With r²SCAN, we obtain for TaWRh3Cu (R3m, #160) (in the unit cell of TaWCo3Cu) a density of states within about 0.2 eV of the Fermi level of 0.835 states/eV per atom.

With r²SCAN, we obtain for Hf2N2O (C2/c, #15) ((001) plane strained biaxially by -3%, remaining dimensions unchanged) a mean electron mass of 0.69 m_e.

With PBE, we obtain for KAgTe (P4/nmm, #129) a mean electron mass of 0.14 m_e.

Experiment gives MgTiO3 (R-3) a formation enthalpy of -1570 kJ/mol (298 K, Kubaschewski's thermochemical tables). Calculations on MgTiO3 (P4mm, #99) with LDA yield an energy of formation of -3.04 eV/atom.

With PBE, we obtain for GeSi2N4 (Pm, #6) ((100) plane strained biaxially by -2.4%, remaining dimensions unchanged) a mean distance to the nearest neighbour of 1.739 Å, a shortest distance from Ge to its first shell of neighbours of 1.806 Å and a longest distance from Ge to its first shell of neighbours of 1.850 Å.

Calculations on ordered W0.5Mo0.5O3 (Imma, #74) ((001) plane strained biaxially by +1.5%) with PET-MAD-S 1.6 (machine-learned potential) yield a volume of 14.3 Å³/atom.

Calculations on CuSbTe2 (P3m1, #156) with PET-OMat-S (machine-learned potential) yield a volume of 32.3 Å³/atom.

Calculations on CaSnZr2O6 (P4/mmm, #123) with SCAN yield a calculated smallest direct gap of 2.907 eV.

With PBE, we obtain for ordered Zr0.75Ti0.25O2 (Amm2, #38) a volume of 11.3 Å³/atom.

With LDA, we obtain for an ultrathin sheet of Cs2S an electron affinity of 1.24 eV.

With PBE, we obtain for Ga3P2As (P3m1, #156) a hole mass (harmonic mean over directions) of 0.147 m_e, a shear modulus (Hill average) of 47.50 GPa, a Young's modulus (Hill average) of 116.4 GPa, an elastic constant C11 of 141.3 GPa and an elastic constant C12 of 39.01 GPa.

With RPBE, we obtain for B2 ZrRu (at 20 GPa) a density of states within about 0.2 eV of the Fermi level of 0.293 states/eV per atom and a mean Fermi velocity of 6.781 10⁵ m/s.

With revTPSS, we obtain for ThGe2 (I41/amd, #141) ((001) plane strained biaxially by -1.5%) a density of states within about 0.2 eV of the Fermi level of 0.467 states/eV per atom.

With PBEsol, we obtain for La2BiAlO6 (P4/mmm, #123) (at 3 GPa) a volume of 13.6 Å³/atom.

With PET-MAD-S 1.6 (machine-learned potential), we obtain for IrCu (P-6m2) (-2.25% uniaxial strain along [1-100]) a volume of 13.1 Å³/atom.

With HSE06, we obtain for Ba2HfPbO6 (I4/m, #87) a calculated smallest direct gap of 3.756 eV.

Calculations on HfPtS2Se2 (Pm, #6) (under +1.5% shear between [010] and [100]) with HSE06@PBE yield a calculated band gap of 0.84 eV.

With PBE, we obtain for ordered Sc0.875In0.125N (P2/m, #10) (at 6 GPa) a lattice constant a of 5.509 Å, a lattice constant b of 3.186 Å, a lattice constant c of 10.54 Å, a density of 4.936 g/cm³, a mean distance to the nearest neighbour of 2.229 Å and a shortest distance from Sc to its first shell of neighbours of 2.196 Å.

As measured, unstrained AlAs (F-43m) has a shear modulus of 44 GPa and a Young's modulus of 116 GPa. Calculations on WZ AlAs (in the unit cell of GaAs) with r²SCAN yield a hole mass (harmonic mean over directions) of 0.329 m_e, a shear modulus (Hill average) of 44.12 GPa, a Young's modulus (Hill average) of 111.5 GPa, an elastic constant C11 of 144.1 GPa and an elastic constant C12 of 53.93 GPa.

Calculations on ordered In0.5Ga0.5P (P3m1, #156) ((0001) plane strained biaxially by +1.2%) with r²SCAN yield a lowest optical phonon at the zone centre (negative if imaginary) of 68.12 cm⁻¹.

Calculations on Cs2Ni3P2I2 (Fmm2, #42) (at 2 GPa) with LDA yield a mean electron mass of 0.69 m_e.

Calculations on TaTiCo6Al4 (Pmm2, #25) with PET-OMat-S (machine-learned potential) yield a volume of 12.5 Å³/atom.

With PBE+D3(BJ), we obtain for Bi2SbTe3 (P3m1) (-1.2% uniaxial strain along [1-100]) a lattice constant a of 4.347 Å, a lattice constant c of 23.79 Å, a density of 7.812 g/cm³, a mean distance to the nearest neighbour of 3.067 Å, a shortest distance from Te to its first shell of neighbours of 3.005 Å and a longest distance from Te to its first shell of neighbours of 3.415 Å.

With PBEsol, we obtain for RbH (Fm-3m, #225) (in the unit cell of CsH) a Poisson's ratio (Hill average) of 0.113, a longitudinal speed of sound in a polycrystal of 2.515 km/s, a transverse speed of sound in a polycrystal of 1.661 km/s and an elastic Debye temperature of 173.0 K.

With SCAN, we obtain for SnHgSeTe (Pmm2, #25) (uniaxial [001] strain of -3%, laterally clamped) a calculated band gap of 0.00 eV.

Experiment gives unstrained Si (Fd-3m) a hole mass of 0.49 m_e (300 K). Calculations on Si (C2/m, #12) (under uniaxial strain of +2.4% in the [100] direction) with optB88-vdW yield a hole mass (harmonic mean over directions) of 0.254 m_e.

With PET-MAD-S 1.6 (machine-learned potential), we obtain for ordered MgS0.5Se0.5 (P3m1, #156) a bulk modulus of 52 GPa.

As measured, unstrained NbRuB (Pmma) has a band gap of 0 eV (a metal, no gap). Calculations on NbRuB (P-62m, #189) (under uniaxial strain of -1.5% in the [11-20] direction) with PBE yield a calculated band gap of 0.00 eV.

With PBE, we obtain for ordered Sc0.5In0.5N (Amm2, #38) a calculated band gap of 0.85 eV.

With PBEsol, we obtain for Hf3NbN4 (C2/m, #12) ((010) plane strained biaxially by -1.2%) a longest distance from N to its first shell of neighbours of 2.260 Å and a strain normal to the (010) plane of 0.829 %.

With r²SCAN, we obtain for RuCo4Si10 (C2/m) a calculated band gap of 0.00 eV.

With r²SCAN, we obtain for ordered Cd0.25Hg0.75Se (P-43m, #215) ((001) plane strained biaxially by -1%) a volume of 29.4 Å³/atom.